platinum by GGA-PBEsol (remark: doubtful: the average over energy may be far from the value at the Fermi level itself, and can even change the other way) → DOS within ~0.4 eV of EF 1.502 states/eV per atom
FeNiP [P-62m] by DFT-LDA → DOS within ~0.4 eV of EF 0.722 states/eV per atom, degree of spin polarisation around EF -50.40 %, largest single-site spin moment (m_max) 1.581 Bohr magnetons
VW2NbS8 [Pmm2] by optB88-vdW (remark: doubtful: the average over energy may be far from the value at the Fermi level itself, and can even change the other way) → DOS within ~0.4 eV of EF 0.450 states/eV per atom
C15 LaIr2, Cu incorporated on the Ir sublattice, dopant: Cu, 6.25% by WC (remark: doubtful: the average over energy may be far from the value at the Fermi level itself, and can even change the other way) → DOS within ~0.4 eV of EF 0.696 states/eV per atom
Ti2InN [P6_3/mmc], neutral Ti vacancy, periodic cell with 32 atoms by DFT-LDA → DOS within ~0.4 eV of EF 0.451 states/eV per atom
Ta2MoCN2 [Pm] by GGA-PBE → DOS within ~0.4 eV of EF 0.141 states/eV per atom
NbZrTi2Si4 [Pm], Ge incorporated on the Si sublattice (site 1 of 4), dopant: Ge, 12.5% by DFT-LDA → DOS within ~0.4 eV of EF 0.445 states/eV per atom
AlB2-type zirconium boride by GGA-PBE → DOS within ~0.4 eV of EF 0.094 states/eV per atom
TaNbP2 [Cm], Zr incorporated on the Nb sublattice (site 1 of 3), on 1 of 9 sublattice sites by GGA-PBEsol → DOS within ~0.4 eV of EF 0.244 states/eV per atom
WGeSi [I4mm], neutral Ge vacancy, periodic cell with 27 atoms by GGA-PBE → DOS within ~0.4 eV of EF 0.335 states/eV per atom
LaNiSi [I4_1md], Co incorporated on the Ni sublattice, biaxially strained by -1.5% in the ordered crystal's own (001) plane, 1 out of 10 by GGA-PBEsol → DOS within ~0.4 eV of EF 0.809 states/eV per atom
iridium by revTPSS → DOS within ~0.4 eV of EF 0.986 states/eV per atom, unscreened plasma energy averaged over polarisation directions 10.43 eV, product of resistivity and electron mean free path, averaged over directions 3.742 10⁻¹⁶ Ω m²; vs observed: Ir (Fm-3m): product of resistivity and mean free path 3.8 10⁻¹⁶ Ω m² (film, 295 K, by Fuchs' model, Fuchs-Sondheimer fit of resistivity against thickness)
argentic oxide [P4_2/mmc] by PW91 (remark: doubtful: the average over energy may be far from the value at the Fermi level itself, and can even change the other way) → DOS within ~0.4 eV of EF 0.486 states/eV per atom
Cr2ReMoO12 [Pm] by GGA-PBEsol (remark: doubtful) → DOS within ~0.4 eV of EF 0.147 states/eV per atom
GaVTe4 [P2/m], neutral Ga on the Te site (next to 1 Ga and 2 V), periodic cell with 24 atoms by PBE+D3(BJ) → DOS within ~0.4 eV of EF 0.571 states/eV per atom, degree of spin polarisation around EF -1.03 %, net μ_spin per cell 1.208 Bohr magnetons, largest single-site spin moment (m_max) 1.511 Bohr magnetons
PtPdSe4 [P2/m] by rVV10 → DOS within ~0.4 eV of EF 0.367 states/eV per atom